First-principles data

compound & symmetry & case & method & remark & calculated direct band gap [eV] & experimental value \\
\hline
monoclinic Mg$_2$Cd$_6$S$_3$Se$_5$ & Cm, No. 8 & -2% (001) biaxial strain & GGA-PBE & - & 0.903 & - \\
rock-salt GaN & - & - & WC & - & 2.517 & GaN (wurtzite, P63mc): band gap 3.4 eV (optical) \\
hexagonal In$_3$GaN$_4$ & P6$_3$mc, No. 186 & -1% (10$\bar{1}$0) biaxial strain & DFT-LDA & - & 0.238 & - \\
monoclinic Mg$_3$Zn$_5$SSe$_7$ & Pm, No. 6 & -3% (010) biaxial strain & PBE0@PBE & - & 3.312 & - \\
orthorhombic Ca$_2$ZrSnO$_6$ & Amm2, No. 38 & - & RPBE & - & 3.227 & - \\
trigonal GeBi$_2$Sb$_2$S$_7$ & P3m1, No. 156 & - & rev-vdW-DF2 & - & 0.468 & - \\
Ti3GeO8 & Cm & -1.5% biaxial strain in the (100) plane & GFN1-xTB (tight binding) & doubtful: it relaxed to a cell whose proportions differ from the given one's by over 8% & 1.864 & - \\
cubic TlPbI$_3$ & Pm$\bar{3}$m, No. 221 & pressure: 4 GPa & PW91 & - & 0.592 & TlPbI3 (Cmcm) at ambient pressure: band gap 2.25 eV (single crystal) \\